Q: What does AM05 give for rhombohedral HfZrN<sub>2</sub> (space group R-3m) (remark: doubtful: it includes the strain energy of another functional's geometry)?
A: The energy difference ΔE with respect to the P-3m1 ordered configuration is -6.981 meV/atom.

Task: estimate the DFT (LDA) result for cubic LiIrSc<sub>2</sub> (space group Fm-3m) (remark: without LO-TO splitting).
Answer: top zone-centre optical mode 418 cm⁻¹

Q: What does DFT-r2SCAN give for hexagonal YGa<sub>2</sub> (space group P6/mmm) (+1.5% uniaxial strain along [0001]) (remark: doubtful: two programs disagree under PBEsol)?
A: The uniaxial tensile stress (negative in compression) is 1.915 GPa.

Task: estimate the rVV10 result for tetragonal SrSnBr<sub>4</sub> (space group P4/nmm).
Answer: V/N 31.8 Å³/atom

Task: estimate the HSE06@PBE result for monoclinic magnesium metagermanate (space group C2/m) (+3% biaxial strain in the (001) plane).
Answer: computed band gap E<sub>g</sub> 4.24 eV
Experimentally, unstrained MgGeO3 (Pbca) has an optical gap of 5.68 eV (polycrystal, 295 K, diffuse reflectance).

Task: estimate the PBEsol+D3(BJ) result for MgO (space group Fm-3m) (-1.5% uniaxial strain along [111]).
Answer: hole effective mass m<sub>h</sub>* harmonically averaged over directions 0.853 mₑ, energy relative to the unstrained structure 2.297 meV/atom and uniaxial tensile stress (negative in compression) -5.072 GPa

Q: What does PET-OMAD-S (machine-learned potential) give for trigonal Ge<sub>2</sub>C (space group P-3m1)?
A: The V/N is 16.7 Å³/atom.

Q: What does DFT-PBEsol give for monoclinic Ag<sub>2</sub>Cu<sub>3</sub>PdSn<sub>2</sub> (space group Pm)?
A: The E<sub>form</sub> is -0.10 eV per atom.

Task: estimate the DFT (LDA) result for ZnI2 (space group P42/nmc).
Answer: polycrystalline shear modulus in the Voigt-Reuss-Hill approximation 9.20 GPa, VRH Young's modulus 23.60 GPa, C<sub>11</sub> 52.74 GPa, C<sub>12</sub> 3.55 GPa and C<sub>13</sub> 10.96 GPa

Task: estimate the rev-vdW-DF2 result for rhombohedral HfZrCN (space group R3m).
Answer: N(E) within ~0.2 eV of E<sub>F</sub> 0.237 states/eV per atom and mean Fermi velocity ⟨v<sub>F</sub>⟩ 8.644 10⁵ m/s

Q: What does DFT-PBEsol give for BaCaNb2O6 (space group P4/mmm)?
A: The E<sub>form</sub> is -2.90 eV per atom.

Q: What does DFT (LDA) give for Bi2SSeTe (space group P2/m) (remark: doubtful: it includes the strain energy of another functional's geometry)?
A: The energy per atom referenced to the R3m-ordered phase with 100% unlike pairs is 2.561 meV/atom.

Task: estimate the DFT-PBEsol result for a sheet of NbS2.
Answer: E<sub>form</sub> -1.11 eV per atom

Q: What does DFT-PBE give for rhombohedral Ge<sub>2</sub>SiN<sub>4</sub> (space group R3m) (+1.5% biaxial strain in the (0001) plane, other dimensions held)?
A: The m<sub>e</sub>* is 0.40 mₑ.

Q: What does DFT-PBEsol give for orthorhombic Fe<sub>2</sub>SeTe (space group Pmmn) (-2.4% uniaxial strain along [001])?
A: The length of lattice vector a is 3.902 Å, the unit cell dimension b is 4.960 Å, the lattice parameter c is 6.512 Å, the ρ is 8.385 g/cm^3, the ⟨d<sub>NN</sub>⟩ is 2.460 Å and the smallest first-neighbour distance of selenium is 2.414 Å.

Q: What does DFT-PBEsol give for cubic calcium zirconium oxide (space group Pm-3m) (at 4.5 GPa)?
A: The m<sub>e</sub>* is 0.49 mₑ.

Task: estimate the PW91 result for GeSb2Se4 (space group I-4m2) (at 2 GPa).
Answer: computed band gap E<sub>g</sub> 0.00 eV

Q: What does PET-OMat-S (machine-learned potential) give for monoclinic Ni<sub>2</sub>AgCu<sub>3</sub> (space group Pm) (+2.4% biaxial strain in the (001) plane, other dimensions held)?
A: The energy relative to the unstrained structure is 14.47 meV/atom and the direction-averaged in-plane stress σ<sub>ip</sub> (positive for tension) is 7.282 GPa.

Q: What does PBE+D3(BJ) give for trigonal Zn<sub>2</sub>NI (space group P3m1) (remark: without LO-TO splitting)?
A: The top zone-centre optical mode is 582 cm⁻¹.

Task: estimate the Stillinger-Weber (force field) result for tetragonal Zn<sub>2</sub>SSe (space group P-4m2) (+1.6% biaxial strain in the (110) plane).
Answer: V/N 21.8 Å³/atom

Task: estimate the PBE0@PBE result for MgCdGeSiO6 (space group R3) (-3% biaxial strain in the (0001) plane).
Answer: computed band gap E<sub>g</sub> 5.98 eV

Task: estimate the DFT (LDA) result for Cs2HgCl4 (space group P21) (remark: doubtful: it relaxed to a cell whose proportions differ from the given one's by over 8%).
Answer: V/N 31.6 Å³/atom
In experiments on Cs2HgCl4 (Pnma), the volume is 35.14 Å³/atom (diffraction).

Q: What does DFT-PBE give for monoclinic IrPtGeSi (space group Pm) (-0.5% biaxial strain in the (010) plane)?
A: The computed band gap E<sub>g</sub> is 0.00 eV.

Q: What does DFT-PBE give for Pb5S2Se3 (space group R-3m)?
A: The ρ is 7.705 g/cm^3, the ⟨d<sub>NN</sub>⟩ is 3.050 Å, the length of lattice vector a is 4.335 Å, the lattice parameter c is 53.11 Å and the Pb-site bond length averaged over the 6 nearest neighbours is 3.066 Å.

Task: estimate the DFT-PBEsol result for tetragonal CuVOTe (space group P4/nmm).
Answer: N(E) within ~0.2 eV of E<sub>F</sub> 0.514 states/eV per atom, spin polarization near the Fermi level 74.99 % and highest spin magnetic moment among all atomic sites 1.997 μB

Q: What does DFT-PBE give for monoclinic Ta<sub>3</sub>Mo<sub>2</sub>CrN<sub>6</sub> (space group C2/m) (-1.5% biaxial strain in the (001) plane)?
A: The length of lattice vector a is 14.62 Å, the unit cell dimension b is 2.858 Å, the lattice parameter c is 5.740 Å, the ρ is 12.06 g/cm^3, the ⟨d<sub>NN</sub>⟩ is 2.149 Å and the smallest first-neighbour distance of nitrogen is 2.117 Å.

Q: What does DFT-PBEsol give for a two-dimensional (2D) nanosheet of bismuth triselenide?
A: The computed band gap E<sub>g</sub> is 0.84 eV.

Q: What does SevenNet-0 (machine-learned potential) give for hexagonal dimanganese phosphide (space group P-62m)?
A: The V/N is 11.6 Å³/atom.
Experiment gives it a volume of 12.26 Å³/atom (diffraction).

Q: What does DFT-r2SCAN give for orthorhombic Nb<sub>6</sub>SiC<sub>2</sub>N<sub>3</sub> (space group Amm2) (+1.6% uniaxial strain along [001], other dimensions held)?
A: The ⟨d<sub>NN</sub>⟩ is 2.268 Å, the smallest first-neighbour distance of carbon is 2.232 Å and the distance from C to its farthest first-shell neighbor is 2.294 Å.

Task: estimate the LAK result for rhombohedral CdHgSe<sub>2</sub> (space group R3m) (-1% biaxial strain in the (0001) plane).
Answer: computed smallest direct gap 0.288 eV

Task: estimate the PET-OMat-S (machine-learned potential) result for TiVP4O14 (space group P1) (-1% biaxial strain in the (001) plane).
Answer: V/N 13.3 Å³/atom

Task: estimate the r²SCAN+rVV10 result for orthorhombic copper antimony diselenide (space group Immm).
Answer: N(E) within ~0.2 eV of E<sub>F</sub> 0.153 states/eV per atom